First-principles data

ScSbSeTe2, 2D slab / GGA-PBEsol / calculated smallest direct gap 1.169 eV
SrZrO3 (Amm2, No. 38) / SevenNet-l3i5+D3(BJ) (machine-learned potential) / volume 14.6 Å³ per atom; vs experiment: SrZrO3 (Pnma): volume = 13.79 Å³/atom (diffraction)
Sr2HfTiO6 (P4/mmm) / CHGNet 0.3.0 (machine-learned potential) / volume 13.3 Å³ per atom
Ca2CuNiO6 (P4/mmm, No. 123) / GGA-PBEsol / density 4.762 g/cm³ / mean distance to the nearest neighbour 2.010 Å / lattice constant a 3.720 Å / lattice constant c 7.520 Å / mean distance from the Cu site to its 6 nearest neighbours 1.876 Å
18R-ZnS (R3m) / DFT-LDA / hole mass (harmonic mean over directions) 0.394 m_e; vs experiment: ZnS (phase not stated): hole mass = 0.58 m_e
rutile NbO2 (P42/mnm) / GGA-PBE / density 5.769 g/cm³ / mean distance to the nearest neighbour 2.031 Å / lattice constant a 4.962 Å / lattice constant c 2.920 Å / mean distance from the Nb site to its 6 nearest neighbours 2.062 Å; vs experiment: density = 5.9 g/cm³ (rutile type), a = 4.846, c = 3.031 Å (rutile, high-temperature form)
ScCuSTe (Pmm2, No. 25), -1% strain applied along the [001] axis / GGA-PBEsol / lowest optical phonon at the zone centre (negative if imaginary) 85.45 cm⁻¹
CaTeO4 (P6222, No. 180) / MACE-MPA-0 (machine-learned potential) / volume 19.0 Å³ per atom; vs experiment: CaTeO4 (Pna21): volume = 16.87 Å³/atom (293 K, diffraction)
AlTa5C6 (P-3m1, No. 164) / PET-OMat-S (machine-learned potential) / shear modulus (Hill average) 165.2 GPa / Young's modulus (Hill average) 416.4 GPa / elastic constant C11 517.7 GPa / elastic constant C12 175.3 GPa / elastic constant C13 180.7 GPa / elastic constant C33 501.2 GPa
TiO2 (P3221, No. 154), under biaxial strain of -1.2% in the (11-20) plane / PET-OMAD-S (machine-learned potential) / volume 19.2 Å³ per atom; vs experiment: unstrained TiO2 (P42/mnm): volume = 10.41 Å³/atom (diffraction)
EuBaHfTiO6 (F-43m, No. 216), at the lattice parameters of EuSrHfTiO6 / GGA-PBE / magnetic moment 0.70 μB per atom
Ag2PdSn (F-43m, No. 216) / MACE-MPA-0 (machine-learned potential) / lowest optical phonon at the zone centre (negative if imaginary) 92.36 cm⁻¹